Simulation summary

According to G0W0 with spin-orbit coupling, orthorhombic GaSi2P (Pmm2, No. 25) has a computed band gap Eg of 1.54 eV.
At the HSE06 with spin-orbit coupling level, Bi4HgSe7 (C2/m) shows a computed band gap Eg of 0.39 eV.
According to hybrid DFT (HSE06), CaB2C4 (Amm2) has a computed band gap Eg of 0.33 eV.
According to r2SCAN+rVV10, monoclinic ordered CuGaTe1.5S0.5 (Cm, No. 8) has a computed band gap Eg of 0.59 eV.
According to hybrid DFT (HSE06), tetragonal K2RbAsO4 (I-42m, No. 121) has a computed band gap Eg of 5.16 eV.
At the hybrid DFT (HSE06) level, rhombohedral HfYO2N (R3m, No. 160) shows a computed band gap Eg of 3.34 eV.
According to DD-r2SCANH with spin-orbit coupling, monoclinic MoTl2O2F4 (Cm, No. 8) has a computed band gap Eg of 5.26 eV.
At the hybrid DFT (HSE06) level, CaCl2 (I4/m) shows a computed band gap Eg of 7.14 eV. Measurements on CaCl2 (Pnnm) find a band gap of 10.5 eV (single crystal, XPS and quantum yield).
According to DFT (r2SCAN), tetragonal LaPbO2Cl (I4mm, No. 107) has a computed band gap Eg of 3.51 eV.
At the hybrid DFT (HSE06) level, tetragonal KICl4 (potassium tetrachloroiodate) (I4/mcm, No. 140) shows a computed band gap Eg of 3.43 eV.
According to r2SCAN+rVV10, monoclinic TaLiOCl4 (C2/m, No. 12) has a computed band gap Eg of 3.02 eV.
According to r2SCAN+rVV10, monoclinic ZnRb2Te3 (C2/m, No. 12) has a computed band gap Eg of 1.33 eV.
At the DFT-PBEsol level, cubic GaPd2Ca (Fm-3m, No. 225) shows a computed band gap Eg of 0.00 eV.
According to DD-RSH-CAM with spin-orbit coupling, chalcopyrite CuGaSe2 (I-42d) has a computed band gap Eg of 1.85 eV. As measured, CuGaSe2 (I-42d) has a band gap of 1.7 eV (chalcopyrite).
At the hybrid DFT (HSE06) level, trigonal CdHg2BrF5 (P3m1, No. 156) shows a computed band gap Eg of 1.56 eV.
According to r2SCAN+rVV10, trigonal Ba2PI (P-3m1, No. 164) has a computed band gap Eg of 1.56 eV.
According to hybrid DFT (HSE06), rhombohedral CrMnBiTe4 (R3m, No. 160) has a computed band gap Eg of 0.00 eV.
At the hybrid DFT (HSE06) level, orthorhombic LaTaO4 (lanthanum tantalate) (Cmc21, No. 36) shows a computed band gap Eg of 4.95 eV.
At the hybrid DFT (HSE06) level, defect chalcopyrite manganese gallium selenide shows a computed band gap Eg of 2.74 eV. In experiments on it, the band gap is 2.67 eV (defective chalcopyrite, single crystal, 0 K, temperature-dependent optical absorption).
At the hybrid DFT (HSE06) level, monoclinic AlO4N (P21/m, No. 11) shows a computed band gap Eg of 5.11 eV.
At the DFT (r2SCAN) level, Li3Sc(BO3)2 (P21/c) shows a computed band gap Eg of 5.36 eV.
According to GW (G0W0@r2SCAN), triclinic LiHgBF6 (P1, No. 1) (start: r²SCAN) has a computed band gap Eg of 9.14 eV.
According to HSE06+D3, triclinic Br2I2Cl2 (P-1, No. 2) has a computed band gap Eg of 2.22 eV.
According to HSE06+D3, Cu3Ga7S12 (P-4) has a computed band gap Eg of 2.02 eV.
According to hybrid DFT (HSE06), orthorhombic TaCsSeF4 (Ama2, No. 40) has a computed band gap Eg of 2.44 eV.
At the r2SCAN+rVV10 level, CsPt2Se3 (R-3m) (no spin) shows a computed band gap Eg of 1.20 eV.
At the hybrid DFT (HSE06) level, cubic Pb2K2O3 (I213, No. 199) shows a computed band gap Eg of 2.26 eV.
At the DFT (r2SCAN) level, trigonal Na3ScB2O6 (P-3m1, No. 164) shows a computed band gap Eg of 3.48 eV.
At the hybrid DFT (HSE06) level, SbAsO3 (Cc) shows a computed band gap Eg of 4.71 eV.
According to hybrid DFT (HSE06), tetragonal Th2N2ClF (P4/nmm, No. 129) has a computed band gap Eg of 3.84 eV.
According to hybrid DFT (HSE06), rhombohedral InKO2 (R-3m, No. 166) has a computed band gap Eg of 3.80 eV.
At the DFT (r2SCAN) level, hexagonal CuSrSi (P63/mmc, No. 194) shows a computed band gap Eg of 0.00 eV.